Within PBE+D3, RbTiO(PO4) (Pna21) is found to have a theoretical E_gap of 3.15 eV. As measured, it has an optical gap of 3.35 eV (along b, polarized transmission).
Ni2Si (Pnma) was studied in DFT (PBEsol), where its a equals 4.915 Å, its b-axis lattice constant equals 3.700 Å and its c lattice constant equals 7.005 Å. As measured, it has a = 5.001, b = 3.727, c = 7.054 Å (powder, Guinier X-ray diffraction, on the paper's own axes).
ZnCr2O4 (Fd-3m) was studied in DFT-LDA, where its theoretical E_gap equals 1.27 eV.
monoclinic MnCoNiLi3O6 (C2) was studied in vdW-DF3-opt2, where its theoretical E_gap equals 0.73 eV.
Within PBE0, orthorhombic indium(III) telluride (Imm2) is found to have a theoretical minimum vertical gap between the valence and conduction bands of 1.63 eV. Experimentally, In2Te3 (F-43m) has a smallest direct gap of 1.14 eV (298 K).
BaV6O11 (P63/mmc) was studied in BLYP, where its E_f equals -2.56 eV/atom.
Fe2Ca3Si3O12 garnet was studied in revPBE, where its isotropic modulus of rigidity equals 70.6 GPa, its polycrystalline Young's modulus E equals 178 GPa, its Poisson's ratio (polycrystalline average) equals 0.263, its C11 equals 224 GPa, its C12 equals 75.9 GPa and its C13 equals 75.9 GPa. In the lab, it shows a shear modulus of 90 GPa (andradite, garnet, single crystal, 298 K, 96 mol% andradite), a C11 of 289 GPa (andradite, garnet, single crystal, 298 K, 96 mol% andradite) and a C12 of 92 GPa (andradite, garnet, single crystal, 298 K, 96 mol% andradite).
Within MS2, cesium tin(IV) iodide double perovskite is found to have an a of 11.862 Å. Measurements on it find a = 11.534 Å (10 K, time-of-flight neutron powder diffraction).
Within vdW-DF-cx, CsCl-type RuSc is found to have an a of 3.171 Å. In experiments on it, a = 3.203 Å (experimental lattice constant quoted from earlier work).
monoclinic NbS2Cl2 (C2/m) was studied in DFT (PBE) (remark: it relaxed far from the starting structure), where its a equals 6.365 Å, its b-axis lattice constant equals 11.184 Å, its c lattice constant equals 8.251 Å and its crystallographic angle β equals 113.88 deg. In experiments on it, a = 6.278, b = 11.091, c = 6.693 Å (crystal structure determination, on the paper's own axes).
tetragonal Pb2CsBr5 (I4/mcm) was studied in r2SCAN0, where its a equals 8.512 Å and its c lattice constant equals 15.558 Å. Measurements on it find a = 8.476, c = 15.197 Å (powder XRD).
Within revPBE, antifluorite magnesium silicide is found to have a high-frequency dielectric constant ε∞ of 15.3. When it is measured, the electronic permittivity is 13.3.
Within r2SCAN with independent particles and HSE06's gap, chalcopyrite zinc silicon arsenide (I-42d) (on the r2SCAN structure) is found to have a high-frequency dielectric constant ε∞ of 10.4. In experiments on ZnSiAs2 (I-42d), the electronic permittivity is 10.475 (along c).
Zr2Co (I4/mcm) was studied in PBE0 (remark: in its own antiferromagnetic order), where its net magnetic moment μ equals 0.00 μB/atom.
Within r2SCAN+rVV10, B2 AuY (Pm-3m) is found to have a cohesion energy of 4.98 eV/atom.
beryllonite (sodium beryllium phosphate) was studied in RPBE, where its theoretical minimum vertical gap between the valence and conduction bands equals 5.55 eV.
Within B3LYP, orthorhombic chromium hexacarbonyl (Pnma) (remark: it relaxed far from the starting structure) is found to have an E_f of -0.83 eV/atom.
Within r2SCANh, cubic potassium tetracyanomercurate (Fd-3m) is found to have an isotropic modulus of rigidity of 2.86 GPa, a polycrystalline Young's modulus E of 8.12 GPa, a Poisson's ratio (polycrystalline average) of 0.421, a C11 of 22.6 GPa, a C12 of 14.5 GPa and a C13 of 14.5 GPa.
rock-salt CsF (Fm-3m) was studied in PET-MAD, Reuss's bound at 300 K, on a structure that the potential relaxed and DFT didn't, where its bulk modulus K equals 21 GPa. Experimentally, it has a bulk modulus of 25 GPa (295 K, average of room-temperature measurements in Landolt-Börnstein).
Within DFT (PBEsol), half-Heusler SnPtTi is found to have an atomic volume of 19.4 Å³/atom. Experimentally, SnPtTi (F-43m) has a volume of 19.48 Å³/atom (diffraction).
EuIn2As2 (P63/mmc) was studied in HSE06+D3, where its theoretical E_gap equals 0.06 eV. As measured, EuIn2As2 (P63/mmc) has a band gap of 0.1 eV (doped, infrared interband onset).
Within optB86b-vdW, CsCl-type RhGd is found to have a spin magnetic moment of Gd of 6.95 Bohr magnetons and a spin magnetic moment of Rh of 0.07 Bohr magnetons.
Within PET-MAD, harmonic, on a structure that the potential relaxed and DFT didn't, 3R-CuLaO2 (remark: without LO-TO splitting) is found to have an ω_max(Γ) of 651 cm⁻¹. In experiments on it, the highest zone-centre phonon is 652 cm⁻¹ (3-layer polytype, powder, Raman).
Within vdW-DF3-opt2, spinel cadmium chromium selenide (Fd-3m) is found to have a spin magnetic moment of Cr of 2.84 Bohr magnetons.